When orthorhombic Sr₃Co₂Ni₄P₆ (130) (Immm, No. 71) is calculated with r2SCAN meta-GGA, the surface energy is 0.80 J/m².

When monoclinic Li₂Mn₂GaTe₅ (P2₁, No. 4) is calculated with r2SCAN meta-GGA, the density is 4.50 g/cm³, the energy above competing phases is 70 meV/atom, the cohesive energy is 3.03 eV/atom and the states at Fermi level is 0.28 per eV per atom.

When orthorhombic Co₂RhSb₃ (Immm, No. 71) is calculated with r²SCAN+rVV10, the volume is 17.4 Å³ per atom.

When rhombohedral BiNi₄O₈ (R3̄m, No. 166) is calculated with r2SCAN meta-GGA, the formation energy is -1.01 eV per atom.

When trigonal CoPt₂IrTe₆ (P3̄m1, No. 164) is calculated with r²SCAN+rVV10, the density is 10.04 g/cm³, the energy above competing phases is 46 meV/atom and the cohesive energy is 4.32 eV/atom.

We ran r2SCAN meta-GGA on tetragonal Fe₂CoNi₂Pt (101) (P4/mmm, No. 123) and found that its work function is 4.47 eV.

We ran r2SCAN meta-GGA on tetragonal BaZnSbTe₄ (I4/mcm, No. 140) and found that its calculated band gap is 0.00 eV.

When FeRuTcO6 (C2) is calculated with r²SCAN+U, the gain of the lowest order found, collinear or not, over the try's own is 0.0 meV per magnetic atom, the gain of a non-collinear order with the crystal held is 0.0 meV per magnetic atom, the gain of a non-collinear order over the lowest collinear one is 0.0 meV per magnetic atom, the gain of a non-coplanar order over the lowest flat or collinear one is 0.0 meV per magnetic atom, the lead of the lowest order, collinear or not, over parallel spins is 0.0 meV per magnetic atom and the magnetisation with spins free to turn is 0.62 T.

When O'3-sodium nickel oxide is calculated with r²SCAN+U, the magnetic moment is 0.00 μB per atom.

When PbNi2HfO6 (R3) (double counting: following, bands: r2scan, kelvin: 600) is calculated with r²SCAN+DMFT at 600 K, paramagnetic, the gap of the paramagnet by DMFT is 1.9 eV, the paramagnet's largest lasting local moment along one axis by DMFT is 1.88 μB and the largest instantaneous local moment along one axis by DMFT is 1.91 μB.

We ran r2SCAN meta-GGA on monoclinic Al₂RhO₅ (C2/c, No. 15) and found that its calculated band gap is 0.46 eV.

When monoclinic Ta₃Ni₂Ga (C2/m, No. 12) is calculated with r2SCAN meta-GGA, the volume is 14.8 Å³ per atom.

We ran r²SCAN+rVV10 on tetragonal CdAl₃Sb₅ (I4₁/a, No. 88) and found that its volume is 31.3 Å³ per atom.

When Nb2CoB2 (P4/mbm) is calculated with r2SCAN meta-GGA, the volume is 11.3 Å³ per atom.

We ran r2SCAN meta-GGA on trigonal Pt₃AlO₂ (P3̄m1, No. 164) and found that its shear modulus is 85 GPa and its Young's modulus is 228 GPa.

We ran r2SCAN meta-GGA on C16 Zr₂Ni and found that its formation energy is -0.30 eV per atom. Measurements on Zr2Ni (I4/mcm) find a formation enthalpy of -93.61 kJ/mol (298 K, direct synthesis calorimetry).

We ran r2SCAN meta-GGA on BaV4TlAs4 (P4/mmm) and found that its volume is 22.2 Å³ per atom.

When CaTi2O4 (Pmmn) is calculated with r²SCAN+U, the magnetic moment is 0.00 μB per atom.

We ran r2SCAN meta-GGA on hexagonal Ca₂Co₁₂P₇ (P6̄, No. 174) and found that its density is 6.72 g/cm³, its energy above competing phases is -25 meV/atom, its cohesive energy is 4.66 eV/atom and its states at Fermi level is 0.23 per eV per atom.

We ran r2SCAN meta-GGA on tetragonal Zr₂TaNb₂Mn₆Fe₂Al₂ (I4̄, No. 82) and found that its formation energy is -0.16 eV per atom.

When rhombohedral Bi₃ScO₆ (R3̄, No. 148) is calculated with r2SCAN meta-GGA, the bulk modulus is 74 GPa.

When orthorhombic Mn₂CoGe (Imm2, No. 44) is calculated with r2SCAN meta-GGA, the shear modulus is 44 GPa and the Young's modulus is 117 GPa.

When cubic TiV₆CrRu₈ (Pm3̄m, No. 221) is calculated with r2SCAN meta-GGA, the volume is 13.6 Å³ per atom.

When rhombohedral Th₂V₃Tc (R3̄m, No. 166) is calculated with r2SCAN meta-GGA, the formation energy is 0.03 eV per atom.